B20 OsSi was studied in vdW-DF2 (remark: doubtful: it includes the strain energy of another functional's geometry), where its E_form equals 0.0 eV/atom. In the lab, it shows a formation enthalpy of -65.2 kJ/mol (298 K).
Hf3ZrSi4S4 [I4mm] was studied in GGA-PBEsol, where its E_form equals -1.3 eV/atom.
Fe2SSe [P4mm] was studied in DFT-LDA (remark: doubtful: it includes the strain energy of another functional's geometry), where its E_form equals -0.5 eV/atom.
Within PET-MAD-S 1.6 (machine-learned potential), HfTi3N2 [Amm2] is found to have an E_form of -1.4 eV/atom.
GeSiN2O [Cc] was studied in GGA-PBE, where its E_form equals -1.1 eV/atom.
Al2ZrO5 [Cmcm] was studied in MACE-MPA-0 (machine-learned potential), where its E_form equals -3.2 eV/atom.
Ga4Al2AsN3P2 [C2] was studied in PBEsol+D3(BJ) (remark: doubtful: it includes the strain energy of another functional's geometry), where its E_form equals -0.5 eV/atom.
Within GGA-PBE, AuIn4 [Ccce] is found to have an E_form of -0.1 eV/atom.
GeSi2N4 [Cc] was studied in GGA-PBE (remark: doubtful: it includes the strain energy of another functional's geometry), where its E_form equals -0.6 eV/atom.
fluorite CdF2 [Fm-3m] was studied in PBEsol+D3(BJ) (remark: doubtful: it includes the strain energy of another functional's geometry), where its E_form equals -2.1 eV/atom. Experimentally, it has a formation enthalpy of -700 kJ/mol, or -2.42 eV/atom (298 K, thermochemical tables).
CsKTl2O2 [P-1] was studied in r²SCAN, where its E_form equals -1.1 eV/atom.
Within GGA-PBE, Cu2OSe [P-4m2] is found to have an E_form of -0.3 eV/atom.
Within PET-OMat-S (machine-learned potential), NbW3 [Cmmm] is found to have an E_form of 0.0 eV/atom.
CrTaC2 [R-3m] was studied in GGA-PBEsol, where its E_form equals -0.3 eV/atom.
TaTe2 [P63/mmc] was studied in PBE+D3(BJ), where its E_form equals -0.3 eV/atom.
Within MACE-MPA-0+D3(BJ) (machine-learned potential), ordered SnS1.5Se0.5 [Cm] is found to have an E_form of -0.5 eV/atom.
Within GGA-PBEsol, In2Ga4P5As [Pm] is found to have an E_form of -0.3 eV/atom.
Within RPBE, In4TeSe2S [Pm] (remark: doubtful: it includes the strain energy of another functional's geometry) is found to have an E_form of -0.4 eV/atom.
Within PET-OMAD-S (machine-learned potential), HfPtSi [F-43m] is found to have an E_form of -1.0 eV/atom.
Within DFT-LDA, CsKNO8I [I-4m2] is found to have an E_form of -0.7 eV/atom.
ordered Sc0.6In0.4N [R-3m] was studied in SevenNet-0 (machine-learned potential), where its E_form equals -1.1 eV/atom.
Within SevenNet-l3i5 (machine-learned potential), Mg3Al2O6 [R3m] is found to have an E_form of -2.7 eV/atom.
Ti2InN3 [P-3m1] was studied in SevenNet-0 (machine-learned potential), where its E_form equals -1.0 eV/atom.
Within DFT-LDA, an atomically thin sheet of SnGeTe3Se (remark: doubtful: it includes the strain energy of another functional's geometry) is found to have an E_form of 0.0 eV/atom.
Within SevenNet-l3i5 (machine-learned potential), TaGe2 [P6222] is found to have an E_form of -0.2 eV/atom.
Within PBE+D3(BJ), Hf2Zr3S10 [C2/m] is found to have an E_form of -1.7 eV/atom.
Within r²SCAN, HfTi3O8 [I-42m] (remark: doubtful: it includes the strain energy of another functional's geometry) is found to have an E_form of -3.4 eV/atom.
Within GGA-PBEsol, TaNb5O15 [P1] is found to have an E_form of -2.7 eV/atom.
Within PET-MAD-S 1.6 (machine-learned potential), Rb4HCl3 [P4/mmm] is found to have an E_form of -1.7 eV/atom.
CuSnO2 [P4mm] was studied in PBE+D3(BJ), where its E_form equals -0.8 eV/atom.
ordered AlAs0.25P0.75 [P-43m] was studied in PET-OMat-S (machine-learned potential), where its E_form equals -0.6 eV/atom.
Within BLYP, an atomically thin sheet of Bi4Sb2S9 (remark: doubtful: it includes the strain energy of another functional's geometry) is found to have an E_form of -0.2 eV/atom.